Formula	Symmetry	Theory	Remark	Result	lab value
AgGa5Al2	P1, no. 1	r²SCAN	-	electric field gradient (EFG) Vzz at silver nuclei 2.03 ×10²¹ V/m²; electric field gradient asymmetry η at the silver nucleus 0.38	-
C10H12CoN2O6S	C2/c, no. 15	HSE06	-	calculated direct gap Eg^dir 3.77 eV	-
YGa2Ge2	P-3m1, no. 164	r²SCAN	-	Fermi-level DOS projected onto Y 4d orbitals (per eV per Y atom) 0.38; Fermi-level DOS projected onto Ga 4s orbitals (per eV per Ga atom) 0.12; Fermi-level DOS projected onto Ga 4p orbitals (per eV per Ga atom) 0.13; Fermi-level DOS projected onto Ge 4s orbitals (per eV per Ge atom) 0.027; Fermi-level DOS projected onto Ge 4p orbitals (per eV per Ge atom) 0.12	-
AlCl3	R-3, no. 148	r2SCAN+rVV10	-	cell volume per atom 22.0 Å3/atom	AlCl3 (C2/m): volume 22.09 Å³/atom (diffraction)
KH7C3O3	C2/m, no. 12	r2SCAN+rVV10	-	average K Bader charge 0.87 e; average H Bader charge 0.16 e; average C Bader charge 0.56 e; average O Bader charge -1.24 e	-
C13H10N4O4	P-1	r2SCAN+rVV10	-	electron density-of-states effective mass 4.4 m_0; Nc at 300 K 2.3e+20 cm^-3; energy of the next conduction band above the lowest one 0.06 eV; effective hole mass 5.6 m_0; density of states effective mass of holes 7.9 m_0; effective density of states at the valence band edge at 300 K 5.6e+20 cm^-3	-
WMo2Ru5	Fmm2, no. 42	r²SCAN	-	small-sphere absorption in water over the 400–700 nm range 6.9 μm²/μm³; small-sphere absorption in water over the 700–1350 nm range 3.0 μm²/μm³	-
Sc4PbC2Bi	P-6m2, no. 187	r²SCAN	-	DOS-weighted average of E − EF over occupied C 2p states -2.32 eV; per-atom electron population of the occupied Bi(6s) states 1.8; DOS-weighted average of E − EF over occupied Bi 6s states -11.45 eV; per-atom electron population of the occupied Bi(6p) states 3.6; DOS-weighted average of E − EF over occupied Bi 6p states -3.22 eV	-
Tm2O2S	P-3m1, no. 164	r²SCAN	4f levels left out	convex hull distance ΔE_hull 0.0 meV per atom; crystal density 8.61 g/cm^3	density 8.59 g/cm³ (X-ray)
Ra2AlAmO5	P21, no. 4	r2SCAN shifted to the HSE06 gap	-	calculated absorption threshold measured from the band-gap energy 0.00 eV; direct-transition absorption onset at α = 10 × 10⁴ cm⁻¹ 2.60 eV; absorption coefficient at 589 nm from direct transitions 0.00 per μm; ideal PCE at 0.5 μm absorber thickness (direct transitions only) 8.1 %	-
NiIr3Si2	P-4m2	r²SCAN	-	spectral width of the hyperbolic regime 0.00 eV; average interband dielectric loss factor ε″ over the 800–2500 nm band 36	-
LaCo2C2	I4/mmm, no. 139	r²SCAN	-	average interband dielectric loss factor ε″ over the 800–2500 nm band 24	-
Sr4Sb2O	P21/m, no. 11	r2SCAN+rVV10	-	C46 -3.9 GPa	-
Sc2Au8Ga	Immm, no. 71	r²SCAN	-	enthalpy of formation -0.49 eV atom⁻¹	-
Mn3B7O13I	F-43c, no. 219	r2SCAN+U	-	calculated direct gap Eg^dir 4.49 eV; calculated SOC-corrected band gap 4.42 eV	-
SrPd2Ga3	Cmcm, no. 63	r²SCAN	-	spectral width of the hyperbolic regime 0.00 eV; average interband dielectric loss factor ε″ over the 800–2500 nm band 30	-
ScHf2P3	Pnma, no. 62	r²SCAN	-	resistivity–mean free path product along the worst axis 17.1 ×10⁻¹⁶ Ω m²	-
Ca4AgGa	C2/c, no. 15	r²SCAN	-	per-atom electron population of the occupied Ag(4d) states 9.9; DOS-weighted average of E − EF over occupied Ag 4d states -5.18 eV; per-atom electron population of the occupied Ga(4s) states 1.7; DOS-weighted average of E − EF over occupied Ga 4s states -5.80 eV; per-atom electron population of the occupied Ga(4p) states 3.7; DOS-weighted average of E − EF over occupied Ga 4p states -1.12 eV	-
HfZr3N4	Pm-3m	r²SCAN	-	Fermi-level DOS including spin-orbit effects 0.32 per eV per atom; cohesive energy Ec including the spin-orbit interaction 7.16 eV atom⁻¹	-
Cs3K2HgF9	P-3m1, no. 164	r2SCAN shifted to the HSE06 gap	-	calculated absorption threshold measured from the band-gap energy 0.03 eV; direct-transition absorption onset at α = 10 × 10⁴ cm⁻¹ 1.15 eV; absorption coefficient at 589 nm from direct transitions 0.00 per μm; ideal PCE at 0.5 μm absorber thickness (direct transitions only) 18.0 %	-
NaLaRhH5	P4/nmm, no. 129	HSE06	-	calculated direct gap Eg^dir 0.84 eV; calculated SOC-corrected band gap 0.70 eV	-
C7H8N2O4	P-1, no. 2	r2SCAN+rVV10	-	slope of Eg versus pressure -358 meV/GPa; calculated hydrostatic deformation potential of the gap (dE_g/dlnV) 4.97 eV; calculated slope of the minimum direct gap vs. ln(V/V0) 4.97 eV; B 13.9 GPa	-
In2AlMoO6	R3	r2SCAN+U	-	calculated bandgap energy 1.61 eV	-
Mn2Fe3Nb(PO4)6	R3, no. 146	r2SCAN+U	-	electron density-of-states effective mass 9.0 m_0; Nc at 300 K 6.8e+20 cm^-3; energy difference from the first conduction band to the next with the same spin 0.00 eV; separation between the spin-up and spin-down conduction band minima 0.18 eV; effective hole mass 4.7 m_0; density of states effective mass of holes 6.8 m_0	-
MgFeSi2O6	C2/c, no. 15	r2SCAN+U	-	electric field gradient (EFG) Vzz at magnesium nuclei -2.43 ×10²¹ V/m²; electric field gradient asymmetry η at the magnesium nucleus 0.13; Mg quadrupolar coupling constant CQ (absolute value) 11.7 MHz; position of the highest-frequency peak in the magnesium NQR spectrum 3.50 MHz; electric field gradient (EFG) Vzz at iron nuclei 19.8 ×10²¹ V/m²; electric field gradient asymmetry η at the iron nucleus 0.17	-
Y2HfAlN	P4/mmm, no. 123	r²SCAN	-	NN Hf–N separation 2.19 Å; NN Y–N separation 2.39 Å; NN Y–Al separation 3.24 Å	-
C14H15Cl2HgN3	P-1, no. 2	r²SCAN	-	r2SCAN band gap without spin-orbit coupling 1.91 eV	-
Sr2ScO4	I4/mmm, no. 139	r²SCAN	-	per-atom electron population of the occupied Sc(3d) states 1.3; DOS-weighted average of E − EF over occupied Sc 3d states -2.22 eV; per-atom electron population of the occupied O(2p) states 5.1; DOS-weighted average of E − EF over occupied O 2p states -1.48 eV	-
Cu6GaGe	P-6m2, no. 187	r²SCAN	metallic, and in good metals electrons carry most of the heat	electronic thermal conductivity κe at 300 K estimated using the Wiedemann-Franz law 110 W m-1 K-1; B/G ratio 2.79; longitudinal speed of sound 4.93 km/s; sound velocity vT (shear mode) 2.43 km/s; mean sound velocity vm 2.73 km/s; Debye temp. 352 K; amorphous limit of the lattice thermal conductivity 1.0 W m-1 K-1	-
SrCu2GaAl	P4/nmm, no. 129	r²SCAN	-	average Sr Bader charge 1.36 e; average Cu Bader charge -1.05 e; average Ga Bader charge -0.15 e; average Al Bader charge 0.89 e	-
CrNiIr2	I4/mmm, no. 139	r²SCAN	-	R(450 nm) 67 %; R(550 nm) 63 %; R(633 nm) 63 %; R(650 nm) 63 %	-
Cs2PaSeI5	I4mm, no. 107	r2SCAN+rVV10	-	electric field gradient (EFG) Vzz at selenium nuclei -12.2 ×10²¹ V/m²; electric field gradient asymmetry η at the selenium nucleus 0.00	-